## ordered Ta0.75Nb0.25C [No. 65]
r2SCAN meta-GGA results
V/N: 11.1 A^3/atom

## sphalerite (zinc(II) sulfide), (001) plane strained biaxially by +2.4%
GW (G0W0 from PBE) results
calculated Eg^dir: 3.174 eV
lab value: unstrained ZnS (F-43m): band gap 3.7 eV (295 K, optical transmission)

## layered lithium cobaltate [No. 166], (0001) plane strained biaxially by -0.75%
DFT (PBEsol) results
frequency of the lowest Γ-point optical mode (negative values denote imaginary frequencies): 253.5 cm-1
average lattice thermal conductivity at 300 K: 31.66 W/m·K
300 K lattice thermal conductivity (LTC) transverse to the c axis: 43.26 W/m·K
phonon thermal conductivity along the c-axis at 300 K: 8.454 W/m·K
isotopically pure lattice thermal conductivity κ_pure at 300 K, averaged over x, y and z: 32.27 W/m·K
lab value: unstrained LiCoO2 (R-3m): thermal conductivity 4 W/(m K) (polycrystal, 280 K, steady-state)

## γ-titanium monoaluminide, [110] axis strained uniaxially by +2%
DFT (PBEsol) results
dimensionless electron–phonon coupling λel-ph: 0.446
mean free path le of conduction electrons at 300 K: 4.950 nm

## IrS2 [P42/mnm]
DFT (PBEsol) results
density of states within about 0.2 eV of the Fermi energy: 0.932 states/eV per atom

## rutile magnesium difluoride [No. 136], [001] axis strained uniaxially by +2%
PBE+D3(BJ) results
V/N: 11.1 A^3/atom
lab value: unstrained MgF2 (P42/mnm): volume 10.87 Å³/atom (diffraction)

## ilmenite-type magnesium metastannate [No. 148]
DFT (PBEsol) results
hole conductivity effective mass (directional harmonic mean): 1.813 m0
G_Hill: 78.68 GPa
modulus of elasticity (Hill average): 201.4 GPa
stiffness matrix element C11: 289.0 GPa
stiffness matrix element C12: 124.2 GPa

## Li2MgTl [No. 225]
DFT (PBEsol) results
V/N: 18.5 A^3/atom
lab value: volume 19.68 Å³/atom (diffraction)

## NiAs-type scandium monotelluride, [0001] axis strained uniaxially by +1.2%
r2SCAN meta-GGA results
ab-plane ρ × λ: 26.62 10⁻¹⁶ Ω m²
ρλ figure of merit for c-axis transport: 12.71 10⁻¹⁶ Ω m²
E_strain: 0.619 meV atom⁻¹
tension-positive uniaxial stress: 0.617 GPa

## GaAs (gallium(III) arsenide), [110] axis strained uniaxially by +2.4%
vdW-DF-cx results
frequency of the lowest Γ-point optical mode (negative values denote imaginary frequencies): 253.1 cm-1

## hexagonal titanium diboride
r2SCAN meta-GGA results
remark: without LO-TO splitting
highest optical phonon frequency at Γ: 893 cm-1

## NbC [P63/mmc], on the lattice of NbN
r2SCAN meta-GGA results
remark: doubtful
mean magnitude of the group velocity on the Fermi surface: 4.506 10⁵ m/s

## AlH3 [R-3c], -0.75% biaxial strain in the (0001) plane
HSE06@PBE results
calculated Eg^dir: 3.800 eV
lab value: unstrained AlH3 (R-3c): optical gap 3.72 eV (powder, UV-vis diffuse reflectance absorption edge)

## InGa2AlAs4 [No. 111]
DFT (PBEsol) results
stiffness matrix element C33: 101.7 GPa
stiffness matrix element C44: 47.10 GPa
νH: 0.266
Vickers hardness (empirical model): 5.535 GPa
longitudinal wave velocity of the polycrystalline aggregate: 4.788 km s⁻¹
vt (polycrystal): 2.704 km s⁻¹

## CuAl4 [I4/m]
r2SCAN meta-GGA results
V/N: 15.0 A^3/atom

## ZnTe [F-43m], -3.6% biaxial strain in the (001) plane, other dimensions held
LAK results
effective mass of electrons: 0.13 m0
lab value: unstrained ZnTe (F-43m): electron mass 0.12 m_e (average weighted mass)

## ReB2-type osmium diboride
DFT (PBEsol) results
bulk modulus B0: 345 GPa
lab value: OsB2 (Pmmn): bulk modulus 365 GPa

## antifluorite dipotassium telluride
DFT (PBE) results
calculated Eg^dir: 2.356 eV

## L12 PdCu3 [No. 221]
DFT (PBEsol) results
remark: doubtful
mean magnitude of the group velocity on the Fermi surface: 6.923 10⁵ m/s

## Hf2TiCN2 [No. 164]
PET-OMat-S (machine-learned potential) results
V/N: 11.3 A^3/atom

## GaP (gallium(III) phosphide), P = 0.5 GPa
DFT (PBEsol) results
hole conductivity effective mass (directional harmonic mean): 0.207 m0
G_Hill: 52.93 GPa
modulus of elasticity (Hill average): 132.0 GPa
stiffness matrix element C11: 136.3 GPa
stiffness matrix element C12: 62.07 GPa
lab value: GaP (F-43m) at ambient pressure: hole mass 0.5 m_e (298 K), shear modulus 56.5 GPa; GaP (cubic ZnS structure, F-43m) at ambient pressure: C11 141.2 GPa; GaP (cubic, F-43m) at ambient pressure: C12 62.5 GPa (single crystal); GaP (zincblende, F-43m) at ambient pressure: Young's modulus 142.9 GPa (isotropic polycrystal average)

## hexagonal diamond Si [P63/mmc]
RPBE results
V/N: 20.7 A^3/atom
lab value: Si (Fd-3m): volume 20.02 Å³/atom (298 K, diffraction)

## beta-carborundum, [110] axis strained uniaxially by +2.4%
DFT (PBEsol) results
frequency of the lowest Γ-point optical mode (negative values denote imaginary frequencies): 760.0 cm-1

## B1 scandium monoantimonide
DFT (PBEsol) results
bulk resistivity at room temperature: 15.3 μΩ·cm

## α-quartz silicon dioxide [No. 154]
PET-OMat-S (machine-learned potential) results
V/N: 13.3 A^3/atom
lab value: volume 12.58 Å³/atom (diffraction)

## ordered In0.5Ga0.5N [No. 166], (0001) plane strained biaxially by -3%
DFT (PBEsol) results
G_Hill: 132.5 GPa
modulus of elasticity (Hill average): 336.9 GPa
stiffness matrix element C11: 442.2 GPa
stiffness matrix element C12: 180.4 GPa
stiffness matrix element C13: 121.5 GPa

## 2H-LiNbS2, [0001] axis strained uniaxially by -1.5%
DFT (PBEsol) results
frequency of the lowest Γ-point optical mode (negative values denote imaginary frequencies): 65.53 cm-1
average lattice thermal conductivity at 300 K: 16.20 W/m·K
300 K lattice thermal conductivity (LTC) transverse to the c axis: 21.77 W/m·K
isotopically pure lattice thermal conductivity κ_pure at 300 K, averaged over x, y and z: 16.51 W/m·K

## NiGa [No. 166]
DFT (PBEsol) results
bulk modulus B0: 177 GPa

## TiW2 [No. 164]
r2SCAN meta-GGA results
bulk resistivity at room temperature: 15.5 μΩ·cm

## CaF2 (calcium difluoride) [No. 225], [001] axis strained uniaxially by +1%
PET-MAD-S 1.6 (machine-learned potential) results
V/N: 13.6 A^3/atom
lab value: unstrained CaF2 (Fm-3m): volume 13.59 Å³/atom (298 K, diffraction)

## delta-Al3Ni2
r2SCAN meta-GGA results
remark: doubtful: it includes the strain energy of another functional's geometry
heat of formation: -0.65 eV atom⁻¹
lab value: formation enthalpy -67.5 kcal/mol (298 K)

## BaAlGeH [P3m1]
PBE0@PBE results
calculated Eg^dir: 2.131 eV